DFT results

Q: What does DFT (PBE) give for high-temperature clinoenstatite (MgSiO3) [C2/c]?
A: The volume is 10.5 Å³/atom.
Experimentally, MgSiO3 (Pbca) has a volume of 10.39 Å³/atom (diffraction).

Task: estimate the DFT (PBEsol) result for anatase-type ZrO2 [I41/amd].
Answer: formation energy -3.52 eV/atom
Experiment gives ZrO2 (baddeleyite, P21/c) a formation enthalpy of -1097.5 kJ/mol (298.15 K).

Q: What does r2SCAN meta-GGA give for B2 NiGa [Pm-3m]?
A: The volume is 11.9 Å³/atom.
When it is measured, the volume is 12.02 Å³/atom (diffraction).

Task: estimate the GW (G0W0@PBE) result for CsSr2AsCl2 [P-6m2].
Answer: calculated smallest direct gap 1.078 eV